First-principles data

With PBE, we obtain for InGaN2 (space group Cm) (+1.6% uniaxial strain along [100]) a volume per atom of 14 Å³ per atom. With r2SCAN, we obtain for Lu (space group P63/mmc) a volume per atom of 29 Å³ per atom. When it is measured, the volume is 29.50 Å³/atom (diffraction).